Simulation summary

Compound, Space group, System, lab value, Theory, Remark, Result
stannite Cu2CdSnSe4, I-42m, -, -, vdW-DF2, -, computed E_gap (HOMO-LUMO) 0.000 eV
(010) CdHg₂Te₃ surface, Cc, 13.8 Å thick film, -, MACE-MPA-0 (machine-learned potential), -, specific surface energy 0.13 J m-2
(001) Ag₂Au₃In surface, P2/m, 6.4 Å thick film, -, optB88-vdW, "doubtful: the k-mesh, or the interpolation on it, may be too coarse", work function Φ 4.81 eV
GaGeTe₃, P3̄1m, -, -, LDA, -, cell volume per atom 27.9 Å^3/atom
(112̄0) CoNi₄Pt₂ surface, R3m, 3.9 Å thick film, -, r2SCAN+rVV10, -, density of states within about 0.2 eV of the Fermi energy 0.915 states/eV per atom; spin polarization around the Fermi energy -54.93 %; largest local magnetic moment (spin contribution) 2.189 Bohr magnetons
ZrTi3N4, I4/mmm, "(100) surface, 4.3 Å film", -, SevenNet-0 (machine-learned potential), -, specific surface energy 1.34 J m-2
Rb3OI, P63/mmc, "neutral O vacancy, 30-atom cell, from the pure elements", -, PBEsol, -, formation enthalpy 3.94 eV
CoSn, -, "(10-10) film, about 10 Å thick, with Pb for the outermost Sn", -, PBEsol+DMFT, -, largest paramagnetic-state d-shell local moment at long times 0.400 Bohr magnetons; max. instantaneous d moment 1.429 Bohr magnetons; mass enhancement factor 1.661
neodymium oxysulfide (Nd₂O₂S), P3̄m1, -, optical gap 4.28 eV (at an unstated temperature), HSE06, -, computed energy gap 3.54 eV
CoFe₁₁, P6̄m2, -, -, r²SCAN, -, density of states within about 0.4 eV of the Fermi energy 1.292 states/eV per atom
STeW, Imm2, "atomically thin sheet, 1-layer-thick film", -, r²SCAN, -, IP 5.12 eV
Sc3ZnAl3Si2, P-62m, "Au substituting for Zn, 25% Au", -, PBEsol, -, density of states within about 0.4 eV of the Fermi energy 0.509 states/eV per atom
KRbCo4Se4, Cmmm, -, -, PBEsol, -, "energy of mixing ΔE_mix (reference states: RbCo₂Se₂ and KCo₂Se₂, both in space group I4/mmm) 2.152 meV atom⁻¹; Poisson's ratio from the Hill-averaged bulk and shear moduli 0.247; longitudinal wave velocity of the polycrystalline aggregate 3.880 km/s; S-wave velocity of the polycrystalline material 2.248 km/s; Debye temperature from elastic wave velocities 276.7 K"
La2Se3, R-3c, "(0001) surface, 13.0 Å film", -, LDA, -, IP 6.81 eV
molybdenum monoboride (MoB), C2/c, "Mg substituting for Mo, 1 of 14 replaced", -, r2SCAN-L, doubtful: it includes the strain energy of another functional's geometry, substitution energy 0.85 eV
CsCu₄S₃, P4/mmm, "Co substituting for Cu, 1 of 16 replaced", -, r²SCAN, -, density of states within about 0.4 eV of the Fermi energy 0.491 states/eV per atom; spin polarization around the Fermi energy 4.15 %; total magnetic moment per cell 2.177 Bohr magnetons; largest local magnetic moment (spin contribution) 2.155 Bohr magnetons
AlGaLaY, F4̄3m, "neutral La-on-Y antisite defect, calculated in a cell of 32 atoms", -, r2SCAN+SOC, -, density of states within about 0.4 eV of the Fermi energy 0.439 states/eV per atom
Cu₂S₅Sb₂, -, atomically thin sheet, -, LDA, -, work function Φ 6.03 eV
Cs2RbFeF6, Fm-3m, "(110) surface, 13.0 Å film", -, LDA, -, IP 5.32 eV
(010) PtSeTe surface, P2₁/m, 3.9 Å thick film, -, PBEsol, -, specific surface energy 0.71 J m-2
ordered GaGeTe₀.₅S₀.₅, P2/m, -, -, HSE06+D3(BJ), doubtful: it includes the strain energy of another functional's geometry, "energy of mixing ΔE_mix (reference states: GaGeTe and GaGeS, both in space group R3̄m) -15.72 meV atom⁻¹"
(001) Pt₂Th surface, I4/mmm, 14.3 Å thick film, -, PBEsol, -, density of states within about 0.2 eV of the Fermi energy 0.332 states/eV per atom
As₆BGa₃In₂, Pmm2, "neutral Ga-on-In antisite defect (site 1 of 2), calculated in a cell of 24 atoms", -, HSE06, -, computed largest Eg near the Fermi energy 0.794 eV; computed E_gap (HOMO-LUMO) 0.794 eV
(100) Ag₄Al₅ surface, P1̄, 16.1 Å thick film, -, r2SCAN+SOC, -, work function Φ 4.14 eV
Sn2Ge3SSe4, Cm, "neutral Ge vacancy (site 3 of 3), 30-atom cell, from the pure elements", -, HSE06, doubtful: it includes the strain energy of another functional's geometry, formation enthalpy -0.19 eV
(100) AgAu₆In₃ surface, P2₁/m, 8.2 Å thick film, -, r²SCAN, -, average nearest-neighbour interatomic distance 2.753 angstrom; slab thickness between the outermost nuclei 7.416 angstrom; minimum nearest-neighbour distance 2.710 angstrom
Cu₄W, Pm, "neutral Cu vacancy (next to 8 Cu and 2 W), Cu-rich limit, 30-atom supercell", -, PBEsol, -, formation enthalpy 0.45 eV
BaGa₃In₄, P4/mmm, -, -, r²SCAN, -, unit cell dimension a 4.959 angstrom; unit-cell parameter c 8.330 angstrom
Cd₂Hg₃Se₆Zn, P3m1, -, -, r2SCAN+D3(BJ), -, computed E_gap (HOMO-LUMO) 0.112 eV
CoInMn₂, F4̄3m, "Pb substituting for In, 1 of 8 replaced", -, r²SCAN, doubtful, density of states within about 0.4 eV of the Fermi energy 0.453 states/eV per atom; spin polarization around the Fermi energy 16.58 %; total magnetic moment per cell 14.53 Bohr magnetons; largest local magnetic moment (spin contribution) 3.897 Bohr magnetons
NbW3S6Se2, Imm2, "Bi substituting for Se, 1 in 4", -, r2SCAN+D3(BJ), -, substitution energy 2.36 eV
Ba₆Ni₅O₁₅, R32, -, -, r2SCAN+rVV10, -, largest local magnetic moment (spin contribution) 1.646 Bohr magnetons